First-principles data

We ran LDA on PbSnO$_{3}$ [P4mm] and found that its V/N is 13.3 Å³/atom. In experiments on PbSnO3 (Fd-3m), the volume is 15.39 Å³/atom (diffraction).